Simulation summary

hexagonal HfMoN2 (P-6m2, #187) was studied in PET-MAD-S 1.6 (machine-learned potential), where its min. optical phonon freq. at Γ (imag. as negative) equals 146.4 cm-1.
The (001) surface plane of B20-type manganese monogermanide (9.4 Å slab) was studied in DFT-PBEsol, where its surface energy γ equals 1.66 J/m^2.
Within DFT-r2SCAN, neutral antisite lanthanum on the yttrium sublattice (La_Y) in orthorhombic LaYNi2C4 (Pmm2, #25) (32-atom cell, μi = μi(pure element)) is found to have a formation enthalpy of 0.27 eV.
Within DFT-r2SCAN, neutral antisite zinc on the magnesium sublattice (Zn_Mg) (site 2 of 2) in orthorhombic Mg3ZnO4 (Cmmm, #65) (32-atom cell, μi = μi(pure element)) is found to have a formation enthalpy of 2.88 eV.
Within PW91, the (010) surface of TaMo4 (Fmmm) (9.1 Å film) is found to have a density of states N(E) averaged over approximately EF ± 0.2 eV of 0.875 states/eV per atom.
Within PET-OMat-S (machine-learned potential), Ni2CuSn (Ama2) is found to have a B0 of 147 GPa.
Within rSCAN, 4H-Ge (P63/mmc) is found to have a cell volume per atom of 22.8 Å^3/atom. When Ge (Fd-3m) is measured, the volume is 22.64 Å³/atom (298 K, diffraction).
Within PET-MAD-S 1.6 (machine-learned potential), monoclinic HfPb2Si3N8 (C2, #5) is found to have an elastic Debye temperature θD of 445.0 K.